| Crystal | Symmetry | System | Method | Remark | Result | experiment |
|---|---|---|---|---|---|---|
| MgCd3Zn2Te5S | No. 8 | - | r2SCAN | - | E_f -0.6 eV/atom | - |
| CdHgS2 | No. 26 | Sb(S) defect (site 2 of 2), 1 in 16 | r2SCAN | - | lattice constant a 4.173 angstrom; b-axis length 7.290 angstrom; c 6.889 angstrom; ⟨dNN⟩ (dopant site, 4-fold coordination) 2.728 angstrom; relative change in volume per atom 1.850 % | - |
| InGa3As3Sb | No. 156 | - | r2SCAN | - | lattice constant a 8.320 angstrom; c 13.74 angstrom | - |
| TiNi6Ge6(10-11) slab | No. 191 | 11.3 Å film | PBEsol | - | surface formation energy 1.5 J/m^2 | - |
| Ag2ZnCl4 | No. 82 | Se(Cl) defect, 12.5% Se | r2SCAN | doubtful: the cells may differ in a second way, such as a distortion that only some of them made, so their differences needn't come from the stated change | ⟨dNN⟩ (dopant site, 3-fold coordination) 2.492 angstrom | - |
| Sc2ZrS | No. 12 | - | r2SCAN | - | bulk elastic modulus 77 GPa | - |
| In8Al2As8BiSb | No. 6 | - | r2SCAN | - | average nearest-neighbor distance around Sb (CN = 4) 2.710 angstrom; average nearest-neighbor distance around Bi (CN = 4) 2.764 angstrom | - |
| Hf6GaSb2 | P-62m | (10-10) surface, 6.5 Å film | PBEsol | - | density of electronic states g(E) within roughly 0.2 eV on either side of the Fermi level 1.250 states/eV per atom | - |
| Ca6PdAu5 | No. 12 | - | r2SCAN | - | lattice constant a 5.075 angstrom; b-axis length 15.22 angstrom; c 7.187 angstrom | - |
| CrS2 | No. 160 | isolated sheet, 3 layers | HISS | doubtful | E_vac − E_CBM 5.4 eV | - |
| Ba3SSe2 | P-3m1 | N substituting for S, 1 in 4 | r2SCAN | - | calculated maximum bandgap in the neighbourhood of the Fermi energy 1.167 eV; calculated gap between the highest occupied and lowest unoccupied levels 1.167 eV | - |
| Mg2Al2S2Se3 | P-3m1 | - | PET-OMat-S+D3(BJ) (machine-learned potential) | - | E_f -1.2 eV/atom | - |
| RbCaSb(100) slab | No. 129 | 10.7 Å film | HSE06 | - | calculated electronic band gap 1.6 eV | - |
| Sr4RhAg2 | C2/m | (110) surface, 13.2 Å film | HSE12 | - | calculated electronic band gap 0.0 eV | - |
| CoAl3(10-10) slab | No. 164 | 14.6 Å film | HSE06 | - | calculated electronic band gap 0.0 eV | - |
| TiIrRhIn | No. 119 | Nb(Ti) defect, 1 in 8 | PBEsol | - | ΔE_sub 1.0 eV | - |
| Ta3TiRu4 | No. 229 | - | RPA@r²SCAN | doubtful: the cell and its end members may not have kept one structure | ΔE_mix vs. Pm-3m TiRu and Pm-3m TaRu 0.156 meV per atom | - |
| SrScIn | - | thin film exposing the (100) face, about 7 Å thick (on the ordered crystal's own axes), with Al for the outermost In | TM | - | work function Φ 3.2 eV | - |
| AgSnMnTe3 | No. 11 | - | PBEsol | - | magnetic moment per atom 0.7 μ_B/atom | - |
| HfNb2TiO8 | No. 6 | - | SOGGA11 | - | density of electronic states g(E) within roughly 0.4 eV on either side of the Fermi level 0.240 states/eV per atom | - |
| VSn3Se8 | P-3m1 | - | LDA | doubtful: it includes the strain energy of another functional's geometry | ΔE_mix vs. P-3m1 SnSe2 and P-3m1 VSe2 59.52 meV per atom | - |
| Ga3AlB4N8 | No. 156 | Si(B) defect (site 2 of 4), 8.33% Si | revTPSS | doubtful: the moment doesn't fit the electron count, so bands are partly filled on this k-mesh | total magnetization of the cell 0.573 μ_B; largest local magnetic moment (spin contribution) 0.037 μ_B | - |
| Cd5SeTe4 | No. 8 | I(Te) defect (site 2 of 2), 1 in 12 | HSE06 | - | calculated maximum bandgap in the neighbourhood of the Fermi energy 1.288 eV; calculated gap between the highest occupied and lowest unoccupied levels 0.000 eV | undoped Cd5SeTe4 (alloy, F-43m): band gap 1.43 eV (photoluminescence) |
| Ca2RhPt3 | No. 166 | neutral Vac(Pt) defect, 24-atom cell, from the pure elements | PBEsol | - | defect formation enthalpy ΔHf 2.6 eV | - |
| Al4TiGeO10 | No. 38 | Si(Al) defect (site 2 of 2), 12.5% Si | DD-RSH-CAM | doubtful | calculated maximum bandgap in the neighbourhood of the Fermi energy 4.125 eV | - |
| Ir4Ni5 | No. 139 | neutral Vac(Ni) defect (next to 6 Ir and 6 Ni), 27-atom cell, Ni-rich | r²SCAN+rVV10 | - | defect formation enthalpy ΔHf 1.6 eV | - |
| SrW4O12 | No. 229 | neutral C(i) defect, 34-atom cell | HSE12s | doubtful: the cell's symmetry or starting geometry may have kept it from a lower structure | density of electronic states g(E) within roughly 0.4 eV on either side of the Fermi level 0.184 states/eV per atom | - |
| IrNi2 | No. 139 | Pt(Ir) defect, 20% Pt | WC | doubtful | total magnetization of the cell 0.000 μ_B; largest local magnetic moment (spin contribution) 0.000 μ_B | - |
| Y3Ru2Au | P4/mmm | (110) surface, 7.2 Å film | PBEsol | - | work function Φ 3.7 eV | - |
| SrFeRhAs2 | No. 119 | - | r2SCAN | - | density of electronic states g(E) within roughly 0.4 eV on either side of the Fermi level 0.463 states/eV per atom | - |
| VCo7 | P-6m2 | - | SOGGA | doubtful | density of electronic states g(E) within roughly 0.4 eV on either side of the Fermi level 1.078 states/eV per atom; spin polarisation in the vicinity of the Fermi level -37.13 %; largest local magnetic moment (spin contribution) 1.550 μ_B | - |
| In5AlP2As4 | No. 156 | Te(P) defect (next to 3 Al and 1 In), 1 in 8 | optB86b-vdW | doubtful: it includes the strain energy of another functional's geometry | ΔE_sub 0.2 eV | - |